First-principles data

Q: What does HSEsol give for triclinic Cd3 Mg1 Te12 Zn8 (space group P1, No. 1)?
A: The computed band gap is 2.1 eV.

Q: What does DFT-HSE06 give for Bi2Se3 (space group C2/m)?
A: The computed least direct gap is 0.88 eV and the computed band gap with spin-orbit coupling is 0.57 eV.
Measurements on Bi2Se3 (R-3m) find an optical gap of 0.29 eV (295 K, onset of interband absorption in infrared transmittance). Measurements on Bi2Se3 (tetradymite type, R-3m) find a band gap of 0.28 eV.

Q: What does r²SCAN+rVV10 give for hexagonal Ta2 Te3 (space group P6_3/mmc, No. 194) (spin polarization neglected)?
A: The volume is 25 Å³ per atom.
In experiments on Ta2 Te3 (C2/m), the volume is 25.83 Å³/atom (diffraction).

Task: estimate the DFT-r2SCAN result for a neutral S vacancy in HgPt2S3 (space group P-3m1) (S-rich).
Answer: formation energy 2.3 eV

Task: estimate the DFT-r2SCAN result for Rb2Pb4O7 (space group P-1).
Answer: shear modulus 19 GPa and Young's modulus 49 GPa

Task: estimate the r²SCAN+rVV10 result for the hexagonal Ba1 Mo3 Te3 (23-50) surface (space group P6_3/m, No. 176) (remark: perhaps lowered by a distortion).
Answer: surface energy 0.6 J/m²

Task: estimate the DFT-r2SCAN result for a neutral O vacancy in Ba4SrHf5O15 (space group R-3m).
Answer: change of the net moment by a vacancy 0.00 μB

Task: estimate the r²SCAN+rVV10 result for a neutral N vacancy in MgSnN2 (space group Pna21) (N-rich).
Answer: formation energy 2.0 eV